- Co4Pt5 (I4/mmm), dilute Zn solute: r2SCAN (remark: it replaces Co; with a chemical potential of -0.1 eV for the replaced atom) solution enthalpy referenced to the pure solute element -0.74 eV
- RbTiBr3 (P-1), (011) surface, ending in RbBr over 2 Br: r2SCAN+U+rVV10 average surface stress (fxx + fyy)/2 (positive in tension) 0.1 N/m
- CaH2P2O7 (C2/c, #15), Li(Ca) defect, defect formation energy minimized over growth conditions: r2SCAN with HSE06 band edges (remark: further charges may be stable) defect formation enthalpy with the Fermi energy at midgap -0.18 eV
- t-ZrO2, Pd(Zr) defect: r2SCAN with HSE06 band edges zero-phonon line (ZPL) for electron capture at q = 0 2.94 eV, Franck–Condon relaxation energy on electron trapping by the 0 charge state 1.32 eV, average phonon energy for electron capture in charge state 0 61 meV, S (Huang–Rhys, lower bound) for e⁻ capture at q = 0 21.6, classical barrier for nonradiative electron capture in the 0 charge state 0.50 eV, emission peak energy for radiative electron capture in charge state 0 1.62 eV
- ZnSn(Sb1−xAsx)2 (x = 0.375) (I-42d, #122), statistically disordered mixed crystal: HSE06 calculated SOC-corrected band gap 0.17 eV, calculated bandgap bowing coefficient b 1.32 eV
- Ni(N2H5)2(SO4)2 (P-1, #2), (100) surface plane, terminated by O (out of SO2) over H, SO (out of SO2) and O: r2SCAN+U+rVV10 surface formation energy 0.67 J/m²
- BaYAgSe3 (Cmcm, #63), (001) surface plane, terminated by half a plane of BaAgSe over Se: r2SCAN+rVV10 occupied surface-state level above the bulk VBM 0.19 eV, average surface stress (fxx + fyy)/2 (positive in tension) 0.0 N/m
- ordered ZrSe0.5S1.5 (Pmn21, #31), (001) surface plane, terminated by Se over S, from the bulk band edges: r2SCAN+rVV10 ionization potential (IP) 6.51 eV [lab value: ZrSe0.5S1.5 (alloy, P-3m1): ionisation energy 6.74 eV ((001) face, photoemission threshold)]
- Sr2ZnN2 (I4/mmm, #139), Eu(Sr) defect: r2SCAN with HSE06 band edges (remark: further charges may be stable) transition level ε(+/0) measured from the VBM 1.04 eV, transition level ε(+/0) measured down from the CBM 0.63 eV
- Ag2SeO3 (P21/c, #14), Cl(O) defect, Wyckoff position 4e at (0.27, 0.53, 0.31), chemical potentials fixed by the host's decomposition products: r2SCAN with HSE06 band edges defect formation enthalpy with the Fermi energy at midgap 1.42 eV
- MgZn2Se3 (Cc, #9), Al(Mg) defect, defect formation energy minimized over growth conditions: r2SCAN with HSE06 band edges defect formation energy at the valence band maximum (q = +1) -1.77 eV, defect formation energy at the valence band maximum (q = 0) 0.98 eV
- columbite-type ZnV2O6, vanadium-on-Zn antisite: r2SCAN with HSE06 band edges (remark: further charges may be stable) transition level ε(0/−) measured from the VBM 2.95 eV, transition level ε(0/−) measured down from the CBM 0.55 eV